Computed values

MgNi2Sb (Fm-3m) / PBEsol / mass density 7.73 g/cm3 / decomposition energy (negative if stable) 70 meV per atom / density of states at the Fermi level 0.41 per eV per atom
SrHf(BO$_3$)$_2$ (R-3, rhombohedral) / G0W0 with the Bethe-Salpeter equation (from r²SCAN) / lowest direct exciton energy (G0W0+BSE) 7.04 eV / calculated exciton binding energy included in the optical gap 1.20 eV
WRh (Pmma) / PBEsol / mean atomic volume 14.4 Å³/atom
Co2MnGe (Fm-3m) / r2SCAN / maximum atomic magnetic moment μ$_{max}$ 3.17 μB / J$_s$ 1.27 T / magnitude of the spin polarization at the Fermi level 80 % / energy by which FM order is favored over the best competing order 150 meV per magnetic atom [expt.: ordered moment 3.61 μB (for Mn, spin moment, neutron scattering), saturation magnetisation 1.259 T (L21)]
Sr2NiSi (R3m) / Meep, on r²SCAN / extinction ratio of the wire-grid polariser at a wavelength of 365 nm 7.4 dB / transmission of the wire grid at 365 nm 52 %
Rh$_4$Sn$_3$As (R3, rhombohedral) / r2SCAN / net magnetic moment μ 0.00 Bohr magnetons per atom
α-gallium orthoarsenate / r2SCAN / G-modulus 23 GPa / elastic modulus 57 GPa
ZnSnAsP (I212121) / HSE06 / phonon thermal conductivity along a at 300 K from the BTE with HSE06 force constants 22.02 W m-1 K-1 / lattice contribution to the thermal conductivity along b at 300 K (Boltzmann transport, HSE06 hybrid functional) 23.41 W m-1 K-1 / κ$_L$,c (300 K, BTE, HSE06) 21.95 W m-1 K-1 / phonon mean free path at which the normalized cumulative κ$_L$ reaches 0.5 (BTE with HSE06, T = 300 K) 616.0 nm / isotropic average of κ$_l$ at 300 K in the absence of isotopic disorder (HSE06 Boltzmann transport calculation) 23.21 W m-1 K-1 / relative weight of the four-phonon channel in the scattering of phonons that carry heat, from HSE06-based Boltzmann transport at 300 K 9.0 % [expt.: ZnSnAsP (alloy, I-42d): thermal conductivity 2.3 W/(m K) (300 K, flash thermal diffusivity)]